DFT results

formula; symmetry; system; method; lattice constant a [Å]; lattice constant c [Å]; density [g/cm³]; mean distance to the nearest neighbour [Å]; shortest distance from W to its first shell of neighbours [Å]; longest distance from W to its first shell of neighbours [Å]; experimental value
double perovskite Sr2MgWO6; I4/m; -2.4% biaxial strain in the (001) plane; DFT-PBE; 5.492; 8.220; 6.422; 2.075; 1.921; 1.959; unstrained Sr2MgWO6 (I4/m): a = 5.588, c = 7.945 Å (295 K, powder diffraction)